Calculated properties

According to optB88-vdW, substitutional La on the Sr site (site 2 of 2) in Al3ZnSr2 (space group #8) (1 in 8) has a density of states within about 0.4 eV of the Fermi level of 0.419 states/eV per atom.
According to DFT-PBEsol, substitutional In on the Si site in Pt3SrSi2 (space group #191) (1 in 12) has a substitution energy of 0.59 eV.
At the rev-vdW-DF2 level, the (001) surface of TaPt (space group Pmma) (14.9 Å film) shows a work function of 4.44 eV.
According to rev-vdW-DF2, As3Se4 (space group #166) has a volume of 23.2 Å³/atom.
According to DFT-r2SCAN, the (001) surface plane of W2Ta (space group #12) (12.1 Å film) has a surface energy of 3.57 J/m2.
According to DFT-HSE06, substitutional Pt on the Ti site in NiAs-type titanium monoselenide (space group #194) (1 in 18) has a density of states within about 0.4 eV of the Fermi level of 0.469 states/eV per atom.
According to DFT-r2SCAN, the (11-20) surface of Ca2NH (space group R-3m) (14.1 Å film) has a surface energy of 1.27 J/m2.
According to DFT-r2SCAN, substitutional Au on the Ru site (next to 7 Al, 6 Ru and 1 Ta) in Al5Ru6Ta (space group #12) (1 in 18) has a substitution energy of -0.01 eV.
At the r2SCAN+SOC level, In2Au (space group #225) shows a density of states within about 0.2 eV of the Fermi level of 0.326 states/eV per atom and a mean Fermi velocity of 11.38 10⁵ m/s.
At the GAM level, HgCr2O4 (space group Fd-3m) shows a largest spin moment on one atom of 3.052 μB. In experiments on HgCr2O4 (Fd-3m), the ordered moment is 1.74 μB (for Cr, assuming a single magnetic phase, at a low temperature, by neutron diffraction, on a polycrystal).
According to DFT-HSE06, the (010) surface of LaPTe (space group Pnma) (6.0 Å film) has a calculated band gap of 0.00 eV.
At the DFT-PBEsol level, the (100) surface plane of TiNaK2OF5 (space group #107) (5.9 Å film) shows a surface energy of 0.37 J/m2.
According to v2-sregTM, Ca4Au3Sb (space group I4/mmm) has a density of states within about 0.4 eV of the Fermi level of 0.454 states/eV per atom.
According to mBEEF, ZnCuBa4 (space group #123) (remark: doubtful: it includes the strain energy of another functional's geometry) has a formation energy of -0.08 eV/atom.
At the DFT-r2SCAN level, the (0001) surface plane of NiCo2V (space group #166) (17.9 Å film) (remark: doubtful) shows a surface energy of 2.69 J/m2.
At the DFT-PBEsol level, Sn2In6AgAu7 (space group #25) shows a density of states within about 0.4 eV of the Fermi level of 0.327 states/eV per atom.
According to PBEsol+DMFT, KTiO6I (space group P312) has a largest lasting moment of a d shell in the paramagnet of 0.028 μB and a largest instantaneous moment of a d shell of 1.146 μB.
At the DFT-r2SCAN level, a neutral Mg vacancy (next to 4 Al and 8 Mg) in Mg6InAl (space group P4/mmm) (32-atom cell, from the pure elements) (remark: doubtful) shows a formation energy of 0.80 eV.
According to DFT-HSE06, Nb substituting for Co in VCo3 (space group Pm-3m) (4.17% Nb) has a density of states within about 0.4 eV of the Fermi level of 0.355 states/eV per atom.
According to SG4, a (100) surface slab of Sc4GeS3 (about 8 Å thick, with In for the outermost Sc) has a work function of 3.71 eV.
At the DFT-r2SCAN level, AgCu2 (space group I4/mmm) shows a density of states within about 0.4 eV of the Fermi level of 0.288 states/eV per atom.
At the DFT-PBEsol level, substitutional Ag on the Au site in AuV5 (space group #65) (1 in 4) shows a substitution energy of 1.12 eV.
At the DFT-r2SCAN level, the (11-20) surface plane of Ni4Co3Fe (space group #160) (6.1 Å film) shows a surface energy of 2.43 J/m2.
At the DFT-HSE06 level, substitutional Ti on the Sc site (12-fold site) in RhSc6As2 (space group #157) (1 in 18) shows a substitution energy of 0.07 eV.
According to MGGAC, Pt4S2Se5Te (space group #156) has a density of states within about 0.4 eV of the Fermi level of 0.220 states/eV per atom.
At the DFT-r2SCAN level, substitutional Sn on the Sb site (next to 4 Ga) in ordered Ga0.75Al0.25Sb (space group #20) (1 in 16) (remark: doubtful) shows a substitution energy of 0.75 eV.
According to HSE12, CdPb2S3 (space group #63) has a calculated smallest direct gap of 1.627 eV and a hole mass (harmonic mean over directions) of 0.354 m_e.
According to DFT-r2SCAN, YHOSe (space group #11) has a mean electron effective mass of 1.51 m_e.
At the r2SCAN+SOC level, the (010) surface plane of AlGa2NAs2 (space group #8) (7.5 Å film) shows an electron affinity of 3.71 eV.
According to PBEsol+DMFT, Nb2TaGe6 (space group #21) has a largest lasting moment of a d shell in the paramagnet of 0.104 μB, a largest instantaneous moment of a d shell of 1.726 μB and a mass enhancement of the quasiparticles of 1.051.
According to HSEsol, InRuLa3 (space group #194) has a calculated band gap of 0.00 eV.
According to DFT-r2SCAN, the (11-20) surface plane of HgMnSe2 (space group #166) (8.4 Å film) has a surface energy of 0.51 J/m2.